First-principles data

Compound; Space group; System; lab value; Method; Remark; Result
Na2Mg5InSn2; I4/mmm, tetragonal; -; -; r2SCAN; -; "modulus of rigidity 14 GPa; elastic modulus 37 GPa"
ZrMoN; P4/nmm, tetragonal; Ir as a dilute alloying solute; -; r2SCAN; -; "ΔH_sol(Ir) -0.67 eV; solution enthalpy ΔH_sol of Ir at the solid solubility limit 0.01 eV; misfit volume of Ir -3.0 Å3"
RbAgZrS3; Cmcm; -; -; r2SCAN; -; bulk modulus K 39 GPa
SrPt5Si12; C2/m, monoclinic; -; -; r2SCAN, with faces that a learned potential relaxed and DFT didn't; -; formation energy of a 5 nm nanoparticle from MLIP-relaxed slabs (no DFT relaxation) -0.305 eV per atom
Ge2TeSe; R-3m; -; -; r2SCAN+rVV10; -; "volumetric mass density 6.08 g/cm3; formation energy with respect to competing phases 74 meV per atom; cohesive energy 3.41 eV per atom"
LaNi2Al5; Immm, orthorhombic; -; -; r2SCAN; -; formation energy -0.6 eV per atom
Nb2Cr2C3; C2/m, monoclinic; (001)-oriented surface, ISPIN = 1; -; PBEsol; -; γ_surf 2.6 J/m2
Zn2InSb5; Cm, monoclinic; -; -; r2SCAN+rVV10; -; calculated electronic band gap 0.0 eV
Ca3C3Cl2; Cmcm, orthorhombic; -; -; HSE06; -; calculated minimum direct band gap 2.08 eV
SrIr2; Fd-3m, cubic; (111)-oriented surface; -; r2SCAN; -; γ_surf 1.3 J/m2
Dy5SnSe4; I4/m, tetragonal; -; -; r2SCAN+rVV10; -; atomic volume 25 Å³/atom
tetragonal BaO2; I4/mmm; -; -; r2SCAN; -; net spin moment 0.0 Bohr magnetons per atom
Na2CaP2O7; P-1; -; volume 12.85 Å³/atom (293 K, diffraction); r2SCAN; -; atomic volume 13 Å³/atom
Nb5In; C2/m, monoclinic; -; -; r2SCAN; -; "modulus of rigidity 51 GPa; elastic modulus 139 GPa"
V4C3H; R-3m, rhombohedral; (01-15)-oriented surface; -; r2SCAN; -; γ_surf 2.0 J/m2
Al2TeO6; P42/mnm; -; -; r2SCAN+U+rVV10; -; "modulus of rigidity 148 GPa; elastic modulus 366 GPa"
Tb2HfAl9; P4/mmm; (112) surface; -; r2SCAN; -; γ_surf 1.2 J/m2
Pt6AlGe; I-42m; -; -; r2SCAN; -; atomic volume 15 Å³/atom
Ba5(BO3)3(CN); C222_1, orthorhombic; (111)-oriented surface; -; r2SCAN; may be polar; γ_surf 0.7 J/m2
Ca3ZnV4(PO4)8; C2/m; -; -; r2SCAN+U; -; "volumetric mass density 3.40 g/cm3; formation energy with respect to competing phases 17 meV per atom"
PdCu; I41/amd; -; PdCu (Pm-3m): formation enthalpy -25.3 kJ/mol; r2SCAN; -; formation energy -0.1 eV per atom
AgIn31P32; P-43m; -; -; r2SCAN+rVV10; -; calculated electronic band gap 0.0 eV
LaMg2Si2; P4/mmm, tetragonal; (102)-oriented surface; -; r2SCAN; -; γ_surf 1.2 J/m2
Ca3Ga3N5; P-1, triclinic; (10-1)-oriented surface; -; band alignment in G0W0 (on r2SCAN's bands); -; "G₀W₀ ionisation potential (IP) 4.37 eV; G0W0 electron affinity 1.18 eV; conduction-band margin for H₂ generation at pH 7 from one-shot GW 2.85 eV; O₂/H₂O redox energy at pH 7 relative to the G0W0 quasiparticle VBM -0.89 eV; min(HER margin, OER margin) at pH = 7 (G0W0, lowest-energy facet) -0.89 eV"